First-principles data

With AM05, we obtain for 2H delafossite CuGaO2 (-0.8% biaxial strain parallel to (0001)) a volume of 11 Å³ per atom. Experiment gives unstrained CuGaO2 (R-3m) a volume of 11.32 Å³/atom (diffraction).

Calculations on Lu4AlNbO10 (Cc) with GGA-PBE yield a shortest distance from Al to its first shell of neighbours of 1.776 Å and a longest distance from Al to its first shell of neighbours of 1.815 Å.

Calculations on Ta2Si (I4/mcm, No. 140) (+2% biaxial strain parallel to (100)) with GGA-PBE yield a lowest optical phonon at the zone centre (negative if imaginary) of 93.00 cm⁻¹.

With r²SCAN, we obtain for Ag5CuSn2 (Pmm2, No. 25) an energy of formation of 0.1 eV per atom.

With PBE+U, we obtain for GdPtHg (Pnma) a lattice constant a of 7.399 Å, a lattice constant b of 4.106 Å and a lattice constant c of 8.935 Å.

With GGA-PBE, we obtain for W3MoSi8 (C2/m) (-1.5% uniaxial strain along [010]) a density of states within about 0.4 eV of the Fermi level of 0.134 states/eV per atom.

Calculations on Ge3Si3N8 (Pm, No. 6) (+1.5% (001) biaxial strain, out-of-plane dimension fixed) with LDA yield a hole mass (harmonic mean over directions) of 1.114 m_e.

With GFN1-xTB (tight binding), we obtain for GeSi7 (P-43m, No. 215) (-3.6% biaxial strain parallel to (001)) a volume of 21 Å³ per atom.

With Tersoff (force field), we obtain for SiGe (R-3m, No. 166) (+1% strain applied along the [11-20] axis) a lowest optical phonon at the zone centre (negative if imaginary) of 141.1 cm⁻¹.

With EAM (force field), we obtain for Fe4Co3Pt (Im-3m, No. 229) a shear modulus (Hill average) of 77.54 GPa, a Young's modulus (Hill average) of 208.1 GPa, an elastic constant C11 of 264.3 GPa, an elastic constant C12 of 196.8 GPa and an elastic constant C44 of 133.8 GPa.

With MACE-MPA-0 (machine-learned potential), we obtain for Zr2SnMoTe8 (P2/m, No. 10) (remark: not the ground state; doubtful: it includes the strain energy of another functional's geometry) an energy of formation of -0.5 eV per atom.

Calculations on ZrIr3Si3Ge (Pm, No. 6) with PET-MAD-S 1.6 (machine-learned potential) (remark: without LO-TO splitting) yield a top optical phonon of 440 cm⁻¹.